Ba(N3)2 (C2/m, no. 12) was studied in r²SCAN, where its electronic permittivity by r2SCAN equals 2.66. Within r²SCAN, ordered CsI2.5Br0.5 (Cm, no. 8) is found to have an electronic permittivity by r2SCAN of 4.16. kyawthuite (BiSbO4) (C2/c, no. 15) was studied in r²SCAN, where its electronic permittivity by r2SCAN equals 4.84. Within r²SCAN, Na2CuAs (Cmcm) is found to have an electronic permittivity by r2SCAN of 9.45. NaTl2AlF6 (Fm-3m) was studied in r²SCAN, where its electronic permittivity by r2SCAN equals 2.89. Within r²SCAN, RbHS (P21/m, no. 11) is found to have an electronic permittivity by r2SCAN of 2.70. cubic Cs2AgSbCl6 was studied in r²SCAN, where its electronic permittivity by r2SCAN equals 4.22. NaLaS2 (I41/amd) was studied in r²SCAN, where its electronic permittivity by r2SCAN equals 4.96. Within r²SCAN, tetragonal CsAuI3 perovskite is found to have an electronic permittivity by r2SCAN of 11.46. K3TlF4 (R3m, no. 160) was studied in r²SCAN, where its electronic permittivity by r2SCAN equals 2.46. Within r²SCAN, TlSmO2 (R-3m, no. 166) is found to have an electronic permittivity by r2SCAN of 6.04. Within r²SCAN, RbTaO3 (R3m, no. 160) is found to have an electronic permittivity by r2SCAN of 4.79. Within r²SCAN, KInI2 (R-3m, no. 166) is found to have an electronic permittivity by r2SCAN of 3.96. When In2O3 (Ia-3) is measured, the electronic permittivity is 3.95. Within r²SCAN, corundum-type In2O3 (R-3c) is found to have an electronic permittivity by r2SCAN of 4.47. Within r²SCAN, LiCl3 (C2/m) is found to have an electronic permittivity by r2SCAN of 4.46. CsCuSe (Cmcm, no. 63) was studied in r²SCAN, where its electronic permittivity by r2SCAN equals 4.15. Within r²SCAN, hexagonal BiPO4 (P3121, no. 152) is found to have an electronic permittivity by r2SCAN of 3.41. In the lab, KTaO3 (Pm-3m) shows an electronic permittivity of 4.592. Within r²SCAN, cubic KTaO3 is found to have an electronic permittivity by r2SCAN of 4.91. Experiment gives CsLiMoO4 (F-43m) an electronic permittivity of 2.47 (from refractive indices by prism coupling, on a single crystal). CsLiMoO4 (Cm) was studied in r²SCAN, where its electronic permittivity by r2SCAN equals 2.59. Sc2Te3 (R-3c, no. 167) was studied in r²SCAN, where its electronic permittivity by r2SCAN equals 12.07. RbNaTe (Pnma) was studied in r²SCAN, where its electronic permittivity by r2SCAN equals 4.06. Within r²SCAN, NaLiZnSe2 (Amm2, no. 38) is found to have an electronic permittivity by r2SCAN of 4.76. MgAs2O6 (P-31m) was studied in r²SCAN, where its electronic permittivity by r2SCAN equals 3.45. CsAg3S2 (P-3m1, no. 164) was studied in r²SCAN, where its electronic permittivity by r2SCAN equals 4.71. CsAu(IO3)4 (C2, no. 5) was studied in r²SCAN, where its electronic permittivity by r2SCAN equals 3.77. When NaI (Fm-3m) is measured, the electronic permittivity is 2.9 (square of refractive index). B1 NaI was studied in r²SCAN, where its electronic permittivity by r2SCAN equals 3.16. Within r²SCAN, KAuTe (Pmma, no. 51) is found to have an electronic permittivity by r2SCAN of 5.47. Ca3Bi2 (P-3m1, no. 164) was studied in r²SCAN, where its electronic permittivity by r2SCAN equals 8.83. SrAl2Te4 (I422, no. 97) was studied in r²SCAN, where its electronic permittivity by r2SCAN equals 6.60. In experiments on Mg2Si (Fm-3m), the electronic permittivity is 13.3 (300 K, quoted from Madelung's handbook). Within r²SCAN, Mg2Si (Fm-3m, no. 225) is found to have an electronic permittivity by r2SCAN of 12.77. Within r²SCAN, ilmenite-type ZnSiO3 (R-3, no. 148) is found to have an electronic permittivity by r2SCAN of 3.54. CuC4N3 (Fdd2) was studied in r²SCAN, where its electronic permittivity by r2SCAN equals 2.84.